Simulation summary

- BaTe$_4$O$_9$ (C2/c): PBEsol a-axis length 19.635 Å, unit cell dimension b 4.469 Å, lattice parameter c 22.982 Å, angle β between lattice vectors a and c 111.93 degrees
- Eu$_2$O$_2$(SO$_4$) (C2/c): HSE06 a-axis length 13.831 Å, unit cell dimension b 4.179 Å, lattice parameter c 8.110 Å, angle β between lattice vectors a and c 107.44 degrees
- SrAl$_2$O$_4$ (P2$_1$): SCAN a-axis length 5.155 Å, unit cell dimension b 8.776 Å, lattice parameter c 8.419 Å, angle β between lattice vectors a and c 93.60 degrees [observed: a = 8.444, b = 8.822, c = 5.16 Å (298 K, powder diffraction, on the paper's own axes)]
- BaCuTeF (P4/nmm): PBEsol a-axis length 4.360 Å, lattice parameter c 9.272 Å [observed: a = 4.43, c = 9.371 Å (cell quoted from ICSD entry 245624)]
- LiYbW$_2$O$_8$ (P2/c): BLYP a-axis length 5.030 Å, unit cell dimension b 6.155 Å, lattice parameter c 11.105 Å, angle β between lattice vectors a and c 115.56 degrees
- β-RuP$_4$ (P-1): r2SCAN0 a-axis length 4.700 Å, unit cell dimension b 7.126 Å, lattice parameter c 7.495 Å, lattice angle α 111.12 degrees, angle β between lattice vectors a and c 90.38 degrees, γ 100.45 degrees [observed: a = 4.713 Å (diffraction, on the paper's own axes)]
- bcc Fe (Im-3m): LAK a-axis length 2.935 Å [observed: a = 2.86 Å (α, bcc, 293 K)]
- Bi$_2$CdS$_4$ (C2/m): r2SCAN0 a-axis length 13.131 Å, unit cell dimension b 3.969 Å, lattice parameter c 15.061 Å, angle β between lattice vectors a and c 115.25 degrees [observed: a = 13.12, b = 3.986, c = 14.623 Å (single crystal, 296.2 K, single-crystal X-ray diffraction, on the paper's own axes)]
- cubic Laves phase LaAl$_2$: rVV10 a-axis length 8.153 Å [observed: a = 8.153 Å (Cu2Mg type)]
- alpha-Co$_2$Si: HSE06 a-axis length 5.059 Å, unit cell dimension b 3.692 Å, lattice parameter c 7.122 Å [observed: a = 4.918, b = 3.738, c = 7.109 Å (diffraction, on the paper's own axes)]
- TaCl$_5$ (C2/m): HSE06 a-axis length 20.366 Å, unit cell dimension b 18.928 Å, lattice parameter c 6.678 Å, angle β between lattice vectors a and c 91.27 degrees
- MoSi2-type Hf$_2$Cu (I4/mmm): r2SCANh a-axis length 3.157 Å, lattice parameter c 11.226 Å [observed: a = 3.164, c = 11.153 Å (C11b)]
- HgSO$_4$ (Pmn2$_1$): r2SCAN0 a-axis length 6.599 Å, unit cell dimension b 4.763 Å, lattice parameter c 4.812 Å [observed: a = 6.581, b = 4.785, c = 4.821 Å (diffraction, on the paper's own axes)]
- wurtzite CdSe (P63mc): LAK a-axis length 4.408 Å, lattice parameter c 7.203 Å [observed: a = 4.3, c = 7.011 Å (wurtzite, powder, X-ray total scattering PDF refinement)]
- TlSe-type TlS: PBEsol a-axis length 7.711 Å, lattice parameter c 6.812 Å [observed: a = 7.79, c = 6.79 Å (powder X-ray diffraction at room temperature)]
- CsTi3Bi5 (P6/mmm): r2SCAN+D3 a-axis length 5.773 Å, lattice parameter c 9.394 Å
- half-Heusler HfCoSb (F-43m): revPBE a-axis length 6.103 Å [observed: a = 6.038 Å]
- CeNiC2 (Amm2): revPBE a-axis length 3.859 Å, unit cell dimension b 4.561 Å, lattice parameter c 6.053 Å [observed: a = 3.875, b = 4.548, c = 6.16 Å (orthorhombic CeNiC2-type, 300 K, Amm2 setting, powder XRD, on the paper's own axes)]
- BaV2O6·H2O (P212121): PBE a-axis length 7.455 Å, unit cell dimension b 9.080 Å, lattice parameter c 10.276 Å
- Ni3Sn-type Mg$_3$Cd: optB86b-vdW a-axis length 6.259 Å, lattice parameter c 5.063 Å [observed: a = 6.31, c = 5.08 Å (D0_19)]
- TaCl$_3$ (C2/m): HSE06+D3 a-axis length 6.107 Å, unit cell dimension b 9.749 Å, lattice parameter c 6.279 Å, angle β between lattice vectors a and c 106.83 degrees
- rock salt HfN (Fm-3m): rev-vdW-DF2 a-axis length 4.526 Å [observed: a = 4.51 Å (cubic, powder)]
- HgF$_2$ (Fm-3m): optB86b-vdW a-axis length 5.582 Å [observed: a = 5.537 Å]
- zinc blende InSb: HSE06 a-axis length 6.547 Å [observed: a = 6.479 Å (zincblende)]